crystal & symmetry & case & theory & V/N [Å^3/atom] & lab value \\
\hline
zinc-blende CdTe & F$\bar{4}$3m & - & LDA & 33.2 & volume 34.01 Å³/atom (diffraction) \\
Hg$_2$SSe & P$\bar{4}$m2 & - & r²SCAN+D3(BJ)-ATM & 27.4 & - \\
InBN$_2$ & P3m1 & - & PET-OMat-S (machine-learned potential) & 10.7 & - \\
Zn$_2$ZrTiO$_6$ & R3 & - & SevenNet-0 (machine-learned potential) & 11.8 & - \\
α-quartz SiO$_2$ & P3$_1$21 & +0.75% (0001) biaxial strain & GGA-PBEsol & 13.1 & unstrained SiO2 (P3221): volume 12.55 Å³/atom (diffraction) \\
ZrTiSiGe & Pmm2 & +3% axial strain in the [100] direction & PET-OMat-S (machine-learned potential) & 17.4 & - \\
Co & Fm-3m & spins ferromagnetic & RPBE & 11.3 & Co (Fm-3m): volume 11.13 Å³/atom (291 K, diffraction) \\
CdZnSi$_2$O$_6$ & R3 & - & GGA-PBEsol & 9.8 & - \\